DFT results

NiSi2 (space group Fm-3m, no. 225), (111)-plane biaxial strain: +2.4% by r2SCAN+rVV10 → average DOS within approximately ±0.2 eV of the Fermi level 0.286 states/eV per atom, average vF 6.519 10⁵ m/s, unscreened plasma energy averaged over polarisation directions 5.460 eV, intraband plasma frequency ωp (E ∥ ab) 5.614 eV, c-axis Drude plasma frequency 5.138 eV, ρ0λ averaged over transport directions 13.35 10⁻¹⁶ Ω m²; vs experiment: unstrained NiSi2 (Fm-3m): plasma energy 4.6 eV (Drude fit to optical constants); unstrained NiSi2 (Fm-3m): plasma energy 4.6 eV
K2CaCl4 (space group C2/m, no. 12) by MACE-MPA-0 (machine-learned potential) (remark: without LO-TO splitting) → highest Γ-point phonon frequency 222 cm⁻¹
ScAlN2 (space group Cmmm, no. 65) by DFT-PBEsol → cell volume per atom 10 Å^3/atom
CdO (space group F-43m, no. 216) by DFT-PBEsol → maximum zone-centre vibrational frequency of the computational cell 456.5 cm⁻¹
CsRb2MgBr5 (space group Immm), +1.5% biaxial strain in the (100) plane, other dimensions held by DFT-PBEsol → theoretical band gap 3.7 eV
D022 VNi3 (space group I4/mmm, no. 139) by r2SCAN+rVV10 → average DOS within approximately ±0.2 eV of the Fermi level 0.610 states/eV per atom, average vF 2.932 10⁵ m/s
Fr2AsCl5 (space group I4mm, no. 107), ε_biax = +1.5% in the (001) plane, all other strains zero by DFT-HSE06 → theoretical band gap 4.3 eV
Be2Ge2PAs3 (space group C2, no. 5) by SCAN+rVV10 → cell volume per atom 19 Å^3/atom
Zr3PbO8 (space group P-43m) by DFT (LDA) → cell volume per atom 11 Å^3/atom
InGa3Te3Se (space group P3m1, no. 156), (0001)-plane biaxial strain: +1.5% by HSE06+D3 → cell volume per atom 31 Å^3/atom
LiRh (space group P-6m2, no. 187) by DFT-PBEsol (remark: without LO-TO splitting) → highest Γ-point phonon frequency 433 cm⁻¹
Ta4CuPtAl4 (space group Amm2) by mBEEF (remark: doubtful: it includes the strain energy of another functional's geometry) → E_f -0.4 eV atom⁻¹